DFT results

When zirconium hafnium tantalum germanide (Zr2HfTaGe4) (space group Pmmm) (under biaxial strain of +1% in the (010) plane, other dimensions fixed) is calculated with GGA-PBE, the density of states within about 0.2 eV of the Fermi level is 0.472 states/eV per atom, the energy relative to the unstrained cell is 3.872 meV/atom and the mean in-plane stress, positive in tension is 3.449 GPa.
We ran rev-vdW-DF2 on ZrWCB (space group R3m) and found that its density of states within about 0.2 eV of the Fermi level is 0.407 states/eV per atom and its mean Fermi velocity is 4.443 10⁵ m/s.
When MoReS2Se2 (space group P-6m2) is calculated with PBE+D3(BJ), the density of states within about 0.2 eV of the Fermi level is 0.454 states/eV per atom, the spin polarisation near the Fermi level is 14.29 % and the largest spin moment on one atom is 0.389 μB.
When gallium phosphide (GaP) (space group P63/mmc) is calculated with r²SCAN, the density of states within about 0.2 eV of the Fermi level is 0.319 states/eV per atom.
When FeB-type LaSi (space group Pnma) is calculated with optB86b-vdW, the density of states within about 0.2 eV of the Fermi level is 0.922 states/eV per atom.
We ran DFT-LDA on titanium silicide (TiSi) (space group Cmmm) (+3% equibiaxial strain in (001)) and found that its density of states within about 0.2 eV of the Fermi level is 0.601 states/eV per atom and its mean in-plane stress, positive in tension is 5.501 GPa.
When niobium tin oxide (Nb2SnO6) (space group P-3m1) (constrained to the Nb2TiO6 lattice) is calculated with GGA-PBEsol (remark: doubtful), the density of states within about 0.2 eV of the Fermi level is 0.246 states/eV per atom.
When CoNi3Ge2Si2 (space group Pm) (+1.5% biaxial strain in the (001) plane) is calculated with AM05, the density of states within about 0.2 eV of the Fermi level is 0.301 states/eV per atom, the energy relative to the unstrained cell is 5.067 meV/atom and the mean in-plane stress, positive in tension is 4.225 GPa.
When niobium vanadium nitride (Nb4VN5) (space group I4/mmm) is calculated with optB86b-vdW, the density of states within about 0.2 eV of the Fermi level is 0.556 states/eV per atom, the spin polarisation near the Fermi level is 16.80 % and the largest spin moment on one atom is 1.006 μB.
We ran PBE+D3(BJ) on Sb2AsPF (space group C2/m) (+2% biaxial strain in the (001) plane, other dimensions held) and found that its density of states within about 0.2 eV of the Fermi level is 0.164 states/eV per atom, its energy relative to the unstrained cell is 4.690 meV/atom and its mean in-plane stress, positive in tension is 1.759 GPa.
Experiment gives unstrained Fe0.5Co0.5 (alloy) an ordered moment of 2.9 μB (for Fe, neutron diffraction). When FeCo intermetallic (space group R-3m) (constrained to the FePd lattice) is calculated with PW91, the density of states within about 0.2 eV of the Fermi level is 1.180 states/eV per atom, the mean Fermi velocity is 2.673 10⁵ m/s, the spin polarisation near the Fermi level is -71.94 % and the largest spin moment on one atom is 2.802 μB.
We ran r²SCAN on sodium aluminum silicide (NaAlSi) (space group P4/nmm) and found that its density of states within about 0.2 eV of the Fermi level is 0.106 states/eV per atom.
We ran r²SCAN on Ni2GeSi (space group Pmc21) (+3% biaxial strain in the (001) plane) and found that its density of states within about 0.2 eV of the Fermi level is 0.333 states/eV per atom, its energy relative to the unstrained cell is 16.96 meV/atom and its mean in-plane stress, positive in tension is 6.602 GPa.
We ran WC on CrW3C2N2 (space group Fmm2) (+2.4% biaxial strain in the (001) plane, other dimensions held) and found that its density of states within about 0.2 eV of the Fermi level is 0.412 states/eV per atom.
Experimentally, unstrained FeAl (Pm-3m) has an ordered moment of 0 μB (for Fe). We ran GGA-PBEsol on FeAl intermetallic (space group Pm-3m) (+1.6% equibiaxial strain in (001)) and found that its density of states within about 0.2 eV of the Fermi level is 1.134 states/eV per atom, its mean Fermi velocity is 2.981 10⁵ m/s, its spin polarisation near the Fermi level is -75.77 % and its largest spin moment on one atom is 0.765 μB.
When RuIrGeSi (space group P4mm) (-0.5% equibiaxial strain in (001)) is calculated with GGA-PBE, the density of states within about 0.2 eV of the Fermi level is 0.466 states/eV per atom, the mean Fermi velocity is 5.073 10⁵ m/s, the energy relative to the unstrained cell is 0.482 meV/atom and the mean in-plane stress, positive in tension is -1.583 GPa.
We ran GFN1-xTB (tight binding) on TiS2 (space group P-3m1) (-1.5% biaxial strain in the (0001) plane) (remark: doubtful: it relaxed to a cell whose proportions differ from the given one's by over 8%) and found that its density of states within about 0.2 eV of the Fermi level is 0.306 states/eV per atom, its mean Fermi velocity is 1.039 10⁵ m/s, its energy relative to the unstrained cell is 2.647 meV/atom and its mean in-plane stress, positive in tension is -1.967 GPa.
We ran DFT-LDA on SnHgS2 (space group P4mm) (remark: doubtful) and found that its density of states within about 0.2 eV of the Fermi level is 0.213 states/eV per atom.
We ran GGA-PBE on ordered TiSi0.5Ge0.5 (space group C2/m) (-3.6% equibiaxial strain in (010)) and found that its density of states within about 0.2 eV of the Fermi level is 0.495 states/eV per atom, its energy relative to the unstrained cell is 25.30 meV/atom and its mean in-plane stress, positive in tension is -7.377 GPa.
Experimentally, unstrained TiC (face centered cubic, Fm-3m) has a shear modulus of 186 GPa. Experimentally, unstrained TiC (fcc, Fm-3m) has a Young's modulus of 470 GPa. When titanium carbide (TiC) (space group Fm-3m) (constrained to the HfC lattice) is calculated with GGA-PBE, the density of states within about 0.2 eV of the Fermi level is 0.173 states/eV per atom, the mean Fermi velocity is 5.351 10⁵ m/s, the shear modulus (Hill average) is 95.48 GPa, the Young's modulus (Hill average) is 219.4 GPa, the elastic constant C11 is 177.3 GPa and the elastic constant C12 is 67.46 GPa.
When tantalum zirconium nitride (TaZrN2) (space group P-6m2) is calculated with LAK, the density of states within about 0.2 eV of the Fermi level is 0.373 states/eV per atom.
When 1T-PtSe2 (under biaxial strain of +3% in the (0001) plane, other dimensions fixed) is calculated with PBE+D3(BJ), the density of states within about 0.2 eV of the Fermi level is 0.255 states/eV per atom, the energy relative to the unstrained cell is 26.24 meV/atom and the mean in-plane stress, positive in tension is 6.639 GPa.
When Zr2CSi (space group Pmmn) (at 12 gigapascals) is calculated with GGA-PBE, the density of states within about 0.2 eV of the Fermi level is 0.270 states/eV per atom.
We ran rSCAN on ThCr2Si2-type BaRh2As2 (space group I4/mmm) (+2% uniaxial deformation along [100]) and found that its density of states within about 0.2 eV of the Fermi level is 0.726 states/eV per atom.
When RuCuAl2 intermetallic (space group P4/mmm) is calculated with rev-vdW-DF2, the density of states within about 0.2 eV of the Fermi level is 0.300 states/eV per atom and the mean Fermi velocity is 6.638 10⁵ m/s.
We ran r²SCAN on SrPb3 intermetallic (space group Pm-3m) (under biaxial strain of +3% in the (111) plane, other dimensions fixed) and found that its density of states within about 0.2 eV of the Fermi level is 0.370 states/eV per atom, its energy relative to the unstrained cell is 14.69 meV/atom and its mean in-plane stress, positive in tension is 2.358 GPa.
We ran GGA-PBEsol on zirconium hafnium niobium nitride (Zr2HfNb2N5) (space group R3m) (remark: doubtful) and found that its density of states within about 0.2 eV of the Fermi level is 0.313 states/eV per atom.
We ran DFT-LDA on Sc5N4P (space group C2/m) (-1.5% uniaxial strain along [010]) and found that its density of states within about 0.2 eV of the Fermi level is 0.086 states/eV per atom.
When hafnium niobium nitride (HfNbN2) (space group P4/mmm) is calculated with GGA-PBEsol, the density of states within about 0.2 eV of the Fermi level is 0.428 states/eV per atom.
When copper gallium sulfide (CuGaS2) (space group R-3m) (-3% equibiaxial strain in (0001)) is calculated with revTPSS, the density of states within about 0.2 eV of the Fermi level is 0.339 states/eV per atom and the mean Fermi velocity is 3.956 10⁵ m/s.
We ran DFT-LDA on ordered Zr0.5Ti0.5Si (space group Pmn21) (+3% uniaxial deformation along [100]) and found that its density of states within about 0.2 eV of the Fermi level is 0.305 states/eV per atom.
When tetragonal WSi2 (space group I4/mmm) (-2.4% biaxial strain in the (001) plane) is calculated with GGA-PBEsol, the density of states within about 0.2 eV of the Fermi level is 0.098 states/eV per atom, the energy relative to the unstrained cell is 27.21 meV/atom and the mean in-plane stress, positive in tension is -14.05 GPa.